compound  symmetry  system  method  remark  result  measured
tetragonal LiAgAl<sub>2</sub>Se<sub>4</sub>  I-4  -  HSE06 hybrid DFT  -  computed minimum direct band gap 3.179 eV; shear modulus (VRH average) 19.81 GPa; aggregate Young's modulus Y (VRH) 52.10 GPa; c<sub>11</sub> 65.74 GPa; c<sub>12</sub> 34.83 GPa; c<sub>13</sub> 40.00 GPa  -
cubic xenon  Im-3m  -  QSGW  -  computed minimum direct band gap 10.39 eV; median optical transition energy E<sub>med</sub> 14.26 eV  Xe (solid, Fm-3m): band gap 9.3 eV (55 K)
β-cristobalite silica  I-42d  applied [100]–[001] shear of +4.5%  HSE06 hybrid DFT  -  computed minimum direct band gap 7.545 eV; strain energy per atom 2.785 meV atom⁻¹; τ<sub>shear</sub> 1.438 GPa  unstrained SiO2 (P42/mnm): optical gap 8.75 eV (single crystal, 290 K, optical absorption threshold)
orthorhombic InGa<sub>4</sub>AlSb<sub>6</sub>  Pmm2  -  vdW-DF  doubtful: the gap is so narrow that the bands may be crossed or inverted  computed minimum direct band gap 0.123 eV  -
Bi2Se3  Pccn  -  CAM-B3LYP  -  computed minimum direct band gap 4.286 eV  Bi2Se3 (tetradymite, R-3m): band gap 0.27 eV (298 K)
hexagonal Bi<sub>2</sub>Ge<sub>3</sub>O<sub>9</sub>  P6<sub>3</sub>/m  biaxially strained by +1.5% in the (0001) plane  HSE06 hybrid DFT  -  computed minimum direct band gap 4.538 eV  -
triclinic KRbSe<sub>2</sub>O<sub>8</sub>F<sub>2</sub>  P1  -  HSE06 hybrid DFT  -  computed minimum direct band gap 5.691 eV  -
orthorhombic SnPbGe<sub>4</sub>Si<sub>10</sub>  Amm2  -  HSE06 hybrid DFT  -  computed minimum direct band gap 1.012 eV  -
trigonal ZrHf<sub>2</sub>PtS<sub>8</sub>  P3m1  -  RS-DDH  -  computed minimum direct band gap 1.881 eV  -
ZrS3  Cmcm  +1.5% uniaxial strain along [001], other dimensions held  MN12-SX  -  computed minimum direct band gap 2.115 eV  unstrained ZrS3 (ZrSe3 type, P21/m): smallest direct gap 2.57 eV (single crystal, E perpendicular to b, optical absorption)
NaCl-type cesium fluoride  -  -  GW (G0W0 from PBE)  -  computed minimum direct band gap 8.546 eV  -
rhombohedral Mg<sub>2</sub>GaVO<sub>6</sub>  R3  same cell size and shape as Mg<sub>2</sub>InVO<sub>6</sub>  DFT (PBEsol)  -  computed minimum direct band gap 2.072 eV  -